Computed values

PBE predicts that vacancy-ordered double perovskite Rb₂PdBr₆ has a volume of 34.1 Å³/atom. When it is measured, the volume is 27.94 Å³/atom (diffraction). r2SCAN gives rock salt ScN (Fm3̄m, cubic) (-3.6% equibiaxial strain in (001)) (remark: doubtful: the gap is so narrow that the bands may be crossed or inverted) a theoretical smallest direct gap of 1.076 eV. In the lab, unstrained ScN (rock-salt, Fm-3m) shows a smallest direct gap of 2.1 eV. PET-OMat-S (machine-learned potential) predicts that tetragonal NbMo₅Pt₂ (P4̄m2, tetragonal) has a volume of 16.0 Å³/atom. PBEsol predicts that cubic ZrN has a density of states within about 0.4 eV of the Fermi level of 0.323 states/eV per atom, a shear modulus (Hill average) of 162.5 GPa, a Young's modulus (Hill average) of 406.1 GPa, an elastic constant C11 of 600.1 GPa, an elastic constant C12 of 105.4 GPa and an elastic constant C44 of 121.9 GPa. When ZrN (Fm-3m) is measured, the shear modulus is 157 GPa (cubic rocksalt), the Young's modulus is 510 GPa (fcc), the C11 is 471 GPa (295 K, neutron scattering), the C12 is 88 GPa (295 K, neutron scattering) and the C44 is 138 GPa (rock salt). r2SCAN gives tetragonal HfNbC₂ (P4/mmm, tetragonal) a bulk modulus of 278 GPa. PBE gives cubic NaH (Fm3̄m, cubic) (remark: without LO-TO splitting) a highest zone-center phonon of 495 cm-1. Measurements on it find a highest zone-centre phonon of 500.3 cm⁻¹ (powder, zone-centre TO phonon). PBEsol gives omega-phase Ti (at 12 gigapascals) (remark: without LO-TO splitting) a highest zone-center phonon of 243 cm-1. PBEsol gives GaN (-2% equibiaxial strain in (0001)) a bulk modulus of 215 GPa. Experimentally, unstrained GaN (hexagonal, P63mc) has a bulk modulus of 188 GPa. LDA predicts that B2 MgAg has a bulk modulus of 83 GPa. Experiment gives it a bulk modulus of 66.2 GPa (beta', single crystal, 250 K, from single-crystal elastic constants). PET-OMat-S (machine-learned potential) predicts that rhombohedral MgSnN₂ (R3̄m, rhombohedral) has a lowest optical phonon at the zone centre (negative if imaginary) of 183.6 cm⁻¹, a mean lattice thermal conductivity at 300 K of 12.53 W/(m K), a lattice thermal conductivity across the c axis at 300 K of 13.72 W/(m K), a lattice thermal conductivity along the c axis at 300 K of 10.14 W/(m K) and a mean lattice thermal conductivity at 300 K with a single isotope of each element of 12.92 W/(m K). r2SCAN gives fluorite-type AuGa₂ (at 2.5 gigapascals) (remark: without LO-TO splitting) a highest zone-center phonon of 158 cm-1. optB88-vdW gives trigonal NbSiC₂ (P3m1, trigonal) a density of states within about 0.2 eV of the Fermi level of 0.635 states/eV per atom and a mean Fermi velocity of 2.754 10⁵ m/s. SevenNet-l3i5 (machine-learned potential) gives Al (+1.6% equibiaxial strain in (111)) an energy relative to the unstrained cell of 1.717 meV/atom and a mean in-plane stress, positive in tension of 0.991 GPa. PET-OMat-S (machine-learned potential) predicts that tetragonal Ti₂VCN₂ (I4/mmm, tetragonal) has a formation energy of -1.32 eV/atom. rev-vdW-DF2 predicts that tetragonal Ti₃CN₂ (I4/mmm, tetragonal) (in the Zr₃CN₂ lattice) has a density of states within about 0.2 eV of the Fermi level of 0.481 states/eV per atom. PBE predicts that Li4Br3Cl (Pm-3m) has a theoretical band gap of 5.19 eV. r2SCAN gives hexagonal TiMoN₂ (P6₃/mmc, hexagonal) a lattice constant a of 2.853 Å, a lattice constant c of 11.13 Å, a density of 7.276 g/cm³ and a mean distance to the nearest neighbour of 2.146 Å. PBEsol predicts that fluorite-type LuH₂ has a volume of 10.2 Å³/atom. In experiments on it, the volume is 10.62 Å³/atom (diffraction). LDA predicts that V₂AlC MAX phase (P6₃/mmc, hexagonal) has a volume of 11.5 Å³/atom. rSCAN predicts that TaHfC2 (P4/mmm) (remark: doubtful: it includes the strain energy of another functional's geometry) has a formation energy of -0.97 eV/atom. PET-OMat-S (machine-learned potential) predicts that B4PN3 (P-43m) has a shear modulus (Hill average) of 249.7 GPa, a Young's modulus (Hill average) of 577.9 GPa, a highest zone-centre vibration of the computed cell of 1123 cm⁻¹, an energy of mixing from BP and BN in the F-43m structure of 472.1 meV/atom, a Poisson's ratio (Hill average) of 0.157 and a Vickers hardness (empirical estimate) of 37.71 GPa. PBEsol predicts that half-Heusler HfPtGe (-1% equibiaxial strain in (110)) has a longitudinal speed of sound in a polycrystal of 4.471 km/s, a transverse speed of sound in a polycrystal of 2.259 km/s and an elastic Debye temperature of 283.4 K. MACE-MPA-0 (machine-learned potential) predicts that Ti2HfCN2 (I4/mmm) has an elastic constant C44 of 155.1 GPa, a Poisson's ratio (Hill average) of 0.226, a longitudinal speed of sound in a polycrystal of 7.891 km/s, a transverse speed of sound in a polycrystal of 4.697 km/s and an elastic Debye temperature of 705.3 K. GW (G0W0@PBEsol) predicts that tetragonal ordered TiPtGe₀.₅Si₀.₅ (P4̄m2, tetragonal) has a theoretical smallest direct gap of 1.296 eV.